When Pt$_3$S$_3$Te$_2$Se (Cm, no. 8) is calculated with rVV10, the cell volume per atom is 22.6 Å3/atom.

We ran r²SCAN on HfZrAg (I4mm, no. 107) and found that its cell volume per atom is 20.9 Å3/atom.

We ran r2SCAN+D3(BJ) on Hf2S3Te (C2/m) and found that its cell volume per atom is 24.6 Å3/atom.

When Fe$_4$CoPd$_2$Ni (I4/mmm, no. 139) is calculated with GGA-PBEsol, the cell volume per atom is 12.1 Å3/atom.

We ran SG4 on Bi$_3$As$_5$Te$_6$ (Pm, no. 6) and found that its cell volume per atom is 27.7 Å3/atom.

When Nb$_5$Te$_4$ (I4/m, no. 87) is calculated with r²SCAN, the cell volume per atom is 22.2 Å3/atom. In the lab, Nb5Te4 (I4/m) shows a volume of 21.63 Å³/atom (diffraction).

When KNaAuAsO$_4$ (I$\bar{4}$, no. 82) is calculated with r²SCAN, the cell volume per atom is 15.2 Å3/atom.

We ran r2SCAN+SOC on Mg3Hf3Zr (P63/m) and found that its cell volume per atom is 22.1 Å3/atom.